## CuCd [Pm-3m], +1.5% biaxial strain in the (001) plane
r2SCAN results
mean atomic volume: 15.7 Å³ per atom

## tetragonal LaZnPO [P4/nmm]
PBE results
mean atomic volume: 18.3 Å³ per atom

## tetragonal Sr2HfTiO6 [P4/mmm], pressure: 6 GPa
LDA results
mean atomic volume: 12.1 Å³ per atom

## trigonal ordered Mg0.5Zn0.5O [P3m1], (11-20) biaxial strain, ε = +1%
rigid-ion Morse (force field) results
mean atomic volume: 11.9 Å³ per atom

## cubic Al3BN4 [P-43m]
PBE results
mean atomic volume: 9.4 Å³ per atom

## titania-B, (001) biaxial strain, ε = +0.8%
LDA results
mean atomic volume: 11.7 Å³ per atom
expt.: unstrained TiO2 (P42/mnm): volume 10.41 Å³/atom (diffraction)

## monoclinic ordered W0.75Mo0.25 [P2/m], (100) biaxial strain, ε = -2.4%
EAM (force field) results
mean atomic volume: 15.4 Å³ per atom

## orthorhombic Pd3Nb2Se8 [Pbam]
r2SCAN results
mean atomic volume: 23.4 Å³ per atom

## tetragonal ordered Ga0.5Al0.5P [P-4m2], (100) biaxial strain, ε = -0.8%
PET-OMat-S (machine-learned potential) results
mean atomic volume: 20.6 Å³ per atom

## monoclinic Cd4ZnSeS4 [Cm], +2.4% uniaxial deformation along [010]
SevenNet-l3i5 (machine-learned potential) results
mean atomic volume: 25.7 Å³ per atom

## Chevrel phase LuMo6S8
SevenNet-l3i5 (machine-learned potential) results
mean atomic volume: 18.1 Å³ per atom

## trigonal mercuric telluride (HgTe) [P3221]
PET-OMat-S+D3(BJ) (machine-learned potential) results
mean atomic volume: 30.4 Å³ per atom
expt.: HgTe (F-43m): volume 33.70 Å³/atom (diffraction)